## ordered Sn0.25Ge0.5Si0.25O2 (P2/m), -1% (001) biaxial strain
HSE06@PBE results
computed VBM–CBM gap: 3.7 eV

## titanium monoaluminide (TiAl) (P-6m2), -0.8% (11-20) biaxial strain
r²SCAN results
atomic volume: 16 Å³/atom

## Hg2CdS3 (Cm)
HSE06 results
computed minimum direct band gap: 0.967 eV

## CrNaSe2 (C2/m), at 2 GPa
PBE results
remark: not the ground state
atomic volume: 20 Å³/atom
experimental value: CrNaSe2 (R-3m) at ambient pressure: volume = 20.50 Å³/atom (300 K, diffraction)